Calculated properties

Within r2SCAN+rVV10, MnCu5 (space group P2/m) is found to have a density of states within about 0.2 eV of the Fermi level of 0.370 states/eV per atom, a spin polarisation near the Fermi level of -23.80 % and a largest spin moment on one atom of 3.856 μB.
Within DFT (LDA), Cu1 Se1 (space group #131) is found to have a density of states within about 0.2 eV of the Fermi level of 0.338 states/eV per atom, a mean Fermi velocity of 7.615 10⁵ m/s, an elastic constant C11 of 105.8 GPa, an elastic constant C12 of 34.05 GPa, an elastic constant C13 of 76.82 GPa and an elastic constant C33 of 200.6 GPa.
Ga1 Mn3 (space group #11) (+1% biaxial strain in the (010) plane) was studied in DFT (r2SCAN) (remark: doubtful: the run may have ended in a false, metastable or unconverged electronic or spin state), where its density of states within about 0.2 eV of the Fermi level equals 0.751 states/eV per atom and its largest spin moment on one atom equals 3.397 μB. In experiments on unstrained Ga1 Mn3 (I4/mmm), the ordered moment is 2 μB (powder, for Mn, neutron diffraction).
GaSb2BN4 (space group Pmm2) was studied in DFT (LDA), where its density of states within about 0.2 eV of the Fermi level equals 0.371 states/eV per atom.
Within DFT (r2SCAN), Nb is found to have a density of states within about 0.2 eV of the Fermi level of 1.447 states/eV per atom and a mean Fermi velocity of 5.846 10⁵ m/s.
Within DFT (LDA), C1 Ge1 Si1 Sn1 (space group #8) (+1.5% biaxial strain in the (100) plane, other dimensions held) is found to have a density of states within about 0.2 eV of the Fermi level of 0.260 states/eV per atom, an energy relative to the unstrained cell of 4.261 meV/atom and a mean in-plane stress, positive in tension of 2.378 GPa.
Within DFT (r2SCAN), rock-salt SnAs (space group #225) is found to have a density of states within about 0.2 eV of the Fermi level of 0.308 states/eV per atom and a mean Fermi velocity of 15.08 10⁵ m/s.
Within PBE+rVV10L, Ge4 Hf1 Nb1 (space group #22) (+3% biaxial strain in the (001) plane, other dimensions held) is found to have a density of states within about 0.2 eV of the Fermi level of 0.340 states/eV per atom.
Sb3AlPAs3 (space group Pm) was studied in SCAN, where its density of states within about 0.2 eV of the Fermi level equals 0.184 states/eV per atom.
Within WC, Al is found to have a density of states within about 0.2 eV of the Fermi level of 0.396 states/eV per atom and a mean Fermi velocity of 15.09 10⁵ m/s.
Mn3 Pb2 V3 (space group #6) was studied in revPBE (remark: doubtful), where its density of states within about 0.2 eV of the Fermi level equals 0.750 states/eV per atom, its spin polarisation near the Fermi level equals 19.79 % and its largest spin moment on one atom equals 2.296 μB.
C2 Si3 (space group #44) was studied in optB88-vdW (remark: doubtful: it relaxed to a cell whose proportions differ from the given one's by over 8%), where its density of states within about 0.2 eV of the Fermi level equals 0.111 states/eV per atom.